Crystal  Symmetry  System  Method  Result  expt.
α-tin(II) sulfide  -  at 3 GPa  r2SCAN meta-GGA  lattice parameter a 11.03 Å; b 3.941 Å; unit cell dimension c 4.302 Å; density 5.356 g cm⁻³; mean nearest-neighbour distance 2.619 Å; minimum distance from Sn to its nearest neighbors 2.619 Å  SnS (Pnma): a = 11.19, b = 3.98, c = 4.33 Å (295 K, synchrotron powder XRD, on the paper's own axes); SnS (orthorhombic, Pnma) at ambient pressure: density 5.08 g/cm³
InSnTe3  P-31m  -  optPBE-vdW  DOS near EF (about ±0.2 eV) 0.112 states/eV per atom  -
YScIn2N4  Pmm2  ε_[001] = -1%, uniaxial  r2SCAN meta-GGA  cell volume per atom 12.8 Å3/atom  -
Sr2CuInO3S  P4/nmm  -  HSE06 hybrid DFT  cell volume per atom 16.3 Å3/atom  -
TiZrGe  Ima2  constrained to the TiNbGe lattice  optB86b-vdW  DOS near EF (about ±0.2 eV) 0.553 states/eV per atom  -
Ba4Zr3PbO12  Im-3m  ε_[111] = +1.6%, uniaxial  r2SCAN meta-GGA  lowest optical phonon frequency at Γ (imaginary shown as negative) 54.06 1/cm  -
GeSe2 (germanium diselenide)  C222  constrained to the SiSe2 lattice  PBEsol+D3(BJ)  DOS near EF (about ±0.2 eV) 0.265 states/eV per atom; mean Fermi velocity ⟨vF⟩ 3.434 10⁵ m/s  -
Ta2NbC3  Immm  -  MACE-MPA-0 (machine-learned potential)  Voigt–Reuss–Hill shear modulus 206.1 GPa; VRH Young's modulus 521.0 GPa; νH 0.264; polycrystalline P-wave velocity 7.307 km s⁻¹; polycrystalline shear wave velocity 4.136 km s⁻¹; Debye temperature ΘD from the average sound velocity 610.6 K  -
MAX-phase Ta2GaC  -  -  revTPSS  DOS near EF (about ±0.2 eV) 0.369 states/eV per atom  -
Sn5C4Ge  I-4  -  LMBJ  calculated bandgap 0.71 eV  -
B19 TiPt  Pmma  +2.25% shear strain between [100] and [010]  PET-OMat-S (machine-learned potential)  lowest optical phonon frequency at Γ (imaginary shown as negative) 65.23 1/cm  -
Zr3Ru2NiGa3  P-62m  -  HSE06 hybrid DFT  DOS near EF (about ±0.2 eV) 0.523 states/eV per atom  -
Ca3Ag2Cu  Cmmm  -  WC  cell volume per atom 23.3 Å3/atom  -
BaPb2N2  P-3m1  -  DFT-LDA  lowest optical phonon frequency at Γ (imaginary shown as negative) 47.34 1/cm  -
CoB2 (cobalt diboride)  Pmmn  -  r2SCAN meta-GGA  lowest optical phonon frequency at Γ (imaginary shown as negative) 174.7 1/cm  -
YSc3In2N6  P3m1  (10-10) in-plane biaxial strain of +4.5%, no out-of-plane cell relaxation  PET-OMat-S (machine-learned potential)  lowest optical phonon frequency at Γ (imaginary shown as negative) 46.46 1/cm  -